{"formula": "tetragonal CuMgSi₂Sr", "sg": "No. 119", "xc": "HISS+SOC", "average volume per atom [Å3/atom]": 19.8}
{"formula": "hexagonal BNi₆Si₂", "sg": "No. 189", "lab value": "volume 10.38 Å³/atom (diffraction)", "xc": "DFT-PBEsol", "average volume per atom [Å3/atom]": 10.0}
{"formula": "tetragonal KLiSe", "sg": "No. 129", "case": "at 1.5 GPa", "lab value": "KLiSe (P4/nmm) at ambient pressure: volume 24.62 Å³/atom (diffraction)", "xc": "PBEsol+D3(BJ)", "average volume per atom [Å3/atom]": 21.3}
{"formula": "orthorhombic Nb₂PdSi₂", "sg": "No. 71", "xc": "r2SCAN+rVV10", "average volume per atom [Å3/atom]": 15.1}
{"formula": "cubic AlGaN₂Sc₆", "sg": "No. 225", "xc": "DFT-r2SCAN", "average volume per atom [Å3/atom]": 16.9}
{"formula": "rhombohedral Al₂BaRh", "sg": "No. 166", "xc": "DFT-r2SCAN", "average volume per atom [Å3/atom]": 24.7}
{"formula": "monoclinic PSbSiZn", "sg": "No. 9", "case": "-1.5% biaxial strain in the (001) plane", "xc": "CHGNet 0.3.0 (machine-learned potential)", "average volume per atom [Å3/atom]": 23.5}
{"formula": "PdPt5Ag2", "sg": "Immm", "case": "-1.6% uniaxial strain along [001]", "xc": "EAM (force field)", "average volume per atom [Å3/atom]": 15.0}
{"formula": "GeTe2", "sg": "P21/c", "case": "at 3 GPa", "xc": "rVV10", "average volume per atom [Å3/atom]": 29.9}
{"formula": "orthorhombic CSi", "sg": "No. 44", "lab value": "CSi (R3m): volume 10.35 Å³/atom (diffraction)", "xc": "HSE03", "average volume per atom [Å3/atom]": 10.8}
{"formula": "orthorhombic InPd₃", "sg": "No. 71", "xc": "PET-MAD-S 1.6 (machine-learned potential)", "average volume per atom [Å3/atom]": 16.0}
{"formula": "CaCd3O4", "sg": "Pm-3m", "xc": "PET-MAD-S 1.6 (machine-learned potential)", "average volume per atom [Å3/atom]": 13.2}
{"formula": "tetragonal Ag₂Cu₃Ta", "sg": "No. 99", "case": "at 8 GPa", "xc": "TM", "remark": "doubtful: the cell isn't fully relaxed", "average volume per atom [Å3/atom]": 13.6}
{"formula": "tetragonal Pt₄Ru", "sg": "No. 87", "xc": "MACE-MPA-0 (machine-learned potential)", "average volume per atom [Å3/atom]": 15.2}
{"formula": "orthorhombic As₃Ga₃NSb", "sg": "No. 38", "xc": "DFT-r2SCAN", "average volume per atom [Å3/atom]": 21.4}
{"formula": "rhombohedral S₃SeSn₂", "sg": "No. 166", "xc": "optPBE-vdW", "average volume per atom [Å3/atom]": 25.3}
{"formula": "AgHg2GaSe4", "sg": "I-42m", "xc": "DFT-HSE06", "average volume per atom [Å3/atom]": 27.3}
{"formula": "L10 CoPt", "sg": "No. 123", "case": "+1.2% uniaxial strain along [110]", "lab value": "unstrained CoPt (P4/mmm): volume 13.34 Å³/atom (diffraction)", "xc": "BEEF-vdW", "average volume per atom [Å3/atom]": 13.8}
{"formula": "monoclinic Ge₇PbSiSn", "sg": "No. 8", "xc": "optPBE-vdW", "average volume per atom [Å3/atom]": 26.6}
{"formula": "Mg3InAlS6", "sg": "R3m", "xc": "rVV10", "average volume per atom [Å3/atom]": 22.5}
{"formula": "trigonal Pd₂Pt", "sg": "No. 164", "case": "+1% biaxial strain in the (0001) plane", "xc": "SevenNet-0 (machine-learned potential)", "average volume per atom [Å3/atom]": 15.7}
{"formula": "trigonal O₆SbTeTl", "sg": "No. 149", "case": "+1% biaxial strain in the (0001) plane", "xc": "MACE-MPA-0 (machine-learned potential)", "average volume per atom [Å3/atom]": 17.5}
{"formula": "monoclinic VW₂", "sg": "No. 12", "xc": "DFT-PBEsol", "average volume per atom [Å3/atom]": 14.7}
{"formula": "hcp In", "lab value": "In (I4/mmm): volume 25.49 Å³/atom (diffraction)", "xc": "DFT-r2SCAN", "average volume per atom [Å3/atom]": 26.5}
{"formula": "monoclinic AgCaGaTe₃", "sg": "No. 8", "xc": "PET-MAD-S 1.6 (machine-learned potential)", "average volume per atom [Å3/atom]": 34.7}
{"formula": "monoclinic Cl₄F₂GeRb₂", "sg": "No. 12", "xc": "DFT-HSE06", "average volume per atom [Å3/atom]": 26.8}
{"formula": "B2 AlCo", "xc": "DFT (LDA)", "average volume per atom [Å3/atom]": 10.8}
{"formula": "HgZn2Te3", "sg": "P3m1", "xc": "PET-OMAD-S (machine-learned potential)", "average volume per atom [Å3/atom]": 30.1}
{"formula": "trigonal Cu₂P₂Zr", "sg": "No. 164", "xc": "DFT (LDA)", "average volume per atom [Å3/atom]": 14.7}
{"formula": "tetragonal MoNb₄TaW₆", "sg": "No. 139", "xc": "DFT-HSE06", "average volume per atom [Å3/atom]": 16.5}
{"formula": "HgSnCl6", "sg": "R-3", "xc": "DFT-PBEsol", "average volume per atom [Å3/atom]": 25.0}
{"formula": "monoclinic AsIn₃S₃", "sg": "No. 8", "case": "+3% uniaxial strain along [001]", "xc": "DFT-HSE06", "average volume per atom [Å3/atom]": 29.0}